DFT results

| Crystal | Symmetry | System | Theory | Remark | Result | observed |
|---|---|---|---|---|---|---|
| MgC$_{2}$ (magnesium dicarbide) | #139 | (001) slab, film thickness 14.1 Å | PET-OMAD-S (machine-learned potential) | - | E$_{surf}$ 1.06 J/m² | - |
| TiPBr | P3m1 | - | PET-OMat-S+D3(BJ) (machine-learned potential) | - | volume 20.8 Å^3/atom | - |
| diamond cubic elemental silicon | - | (001) slab, 14.9 Å layer with hydrogen surface passivation | GGA-PBE | - | electron affinity χ 3.81 eV | - |
| Al4PAs3 | Pm | - | GFN1-xTB (tight binding) | - | bulk elastic modulus 68 GPa | - |
| Zn$_{2}$Cu$_{3}$ | #71 | - | PET-OMat-S (machine-learned potential) | - | Hill-averaged shear modulus G$_{H}$ 37.52 GPa; polycrystalline Young's modulus (Hill) 101.7 GPa | - |
| RuO2 | P42/mnm | - | GGA-PBE | doubtful: it includes the strain energy of another functional's geometry | formation energy from the elements -1.00 eV/atom | formation enthalpy -72.8 kcal/mol (298 K) |
| Sn$_{4}$Au | #15 | neutral point defect O$_\text{i}$, 30-site supercell | optB88-vdW | - | density of states N(E) averaged over approximately E$_{F}$ ± 0.4 eV 0.405 states/eV per atom | - |
| PbSn$_{2}$Co$_{3}$Th$_{3}$ | #38 | - | AM05 | doubtful: it includes the strain energy of another functional's geometry | formation energy from the elements -0.48 eV/atom | - |
| WHfO$_{4}$ | #65 | - | LDA | - | density of states N(E) averaged over approximately E$_{F}$ ± 0.2 eV 0.715 states/eV per atom | - |
| TiSSe | #156 | - | vdW-DF | - | density of states N(E) averaged over approximately E$_{F}$ ± 0.2 eV 0.221 states/eV per atom; mean Fermi velocity ⟨v$_{F}$⟩ 3.473 10⁵ m/s | - |
| SnMg$_{2}$SiO$_{6}$ | #9 | - | rigid-ion Morse (force field) | - | Debye temperature from elastic constants 556.6 K | - |
| Al$_{7}$GaN$_{8}$ | #8 | neutral point defect V$_\text{N}$ (site 2 of 8), 32-atom simulation cell, with respect to the elemental phases | LDA | - | E$_{form}$ 4.94 eV | - |
| TiO$_{2}$ (titanium(IV) oxide) | #62 | (010) slab, film thickness 9.4 Å | PBE+rVV10L | - | calculated band-gap energy 2.87 eV | bulk TiO2 (phase not stated): band gap 3.0 eV (bulk) |
| ScGe2SbSe5 | P3m1 | - | r²SCAN | doubtful: it includes the strain energy of another functional's geometry | formation energy from the elements -0.67 eV/atom | - |
| HfO$_{2}$ (hafnium(IV) oxide) | - | slab cut parallel to the (001) plane, with a thickness of about 8 Å | GGA-PBE | - | calculated band-gap energy 3.18 eV | - |
| Hg$_{4}$Cd$_{4}$Te$_{3}$SSe$_{4}$ | #160 | - | PET-OMAD-S (machine-learned potential) | - | bulk elastic modulus 46 GPa | - |
| wurtzite AlSb | P63mc | (10-10) surface, 7.5 Å film | HSE06@PBE | - | calculated lowest direct bandgap 1.698 eV | bulk AlSb (F-43m): smallest direct gap 2.15 eV |
| wurtzite zinc monoselenide | - | (10-10) slab, film thickness 10.3 Å | HSE06@PBE | - | electron affinity χ 3.57 eV | ZnSe (cubic, F-43m): electron affinity 4.09 eV |
| WMoSi4 | Pmmn | (010) surface, 11.8 Å film | GGA-PBE | - | density of states N(E) averaged over approximately E$_{F}$ ± 0.2 eV 0.424 states/eV per atom | - |
| Co2AsI | P-6m2 | (11-20) surface, 5.4 Å film | GGA-PBEsol | - | vacuum work function 4.80 eV | - |
| YCI | #12 | - | optB88-vdW | - | density of states N(E) averaged over approximately E$_{F}$ ± 0.4 eV 0.261 states/eV per atom | - |
| 4H-SiC | P63mc | (10-10) surface, 10.7 Å film, hydrogen-capped | LDA | - | ionization energy 5.15 eV | - |
| ZnHgSeTe | #156 | (11-20) slab, film thickness 8.6 Å | GGA-PBEsol | - | E$_{surf}$ 0.22 J/m² | - |
| wurtzite InAs | P63mc | neutral As-on-In antisite, under -3% of biaxial strain in the (0001) plane, 36-atom cell | GGA-PBE | - | mean radial displacement of the defect's first coordination shell (positive outward) -0.022 Å; largest atomic shift in the host crystal 0.122 Å | - |
| WGe$_{2}$ (tungsten digermanide) | #139 | (100) slab, film thickness 14.9 Å | r²SCAN | - | density of states N(E) averaged over approximately E$_{F}$ ± 0.2 eV 0.463 states/eV per atom | - |
| MgTe | I4/mmm | Ag substituting for Mg, under +1.5% of biaxial strain in the (001) plane, 1 in 16 | GGA-PBEsol | - | calculated HOMO-LUMO gap 0.000 eV | - |
| LiInS2 | R3m | - | GGA-PBEsol | - | volume 20.4 Å^3/atom | LiInS2 (Pna21): volume 22.43 Å³/atom (diffraction) |
| Pd$_{3}$PtZr$_{4}$Si$_{4}$ | #6 | substitutional vanadium on the Zr site (site 2 of 4), 1 of 8 replaced | AM05 | doubtful: the moment doesn't fit the electron count, so bands are partly filled on this k-mesh | calculated HOMO-LUMO gap 0.000 eV | - |
| TiMoS$_{3}$Te | #156 | - | GGA-PBEsol | - | largest atomic spin magnetic moment 0.219 μB | - |
| θ-tantalum(III) nitride | #187 | (11-20) slab, film thickness 5.9 Å | GGA-PBEsol | - | E$_{surf}$ 3.40 J/m² | - |
| Zr$_{3}$CN$_{2}$ | #139 | (001) slab, film thickness 13.8 Å | GGA-PBEsol | - | E$_{surf}$ 1.38 J/m² | - |
| AlGa$_{3}$N$_{4}$ | #12 | neutral point defect Ga$_\text{Al}$, 32-site supercell | GGA-PBE | - | calculated widest band gap in the vicinity of the Fermi level 0.918 eV; calculated HOMO-LUMO gap 0.918 eV | Al0.25Ga0.75N (alloy): optical gap 4.2 eV (film, nanostructure, 10 K, approximate absorption edge, waveguide layer in GaN quantum dot heterostructure, photoluminescence excitation) |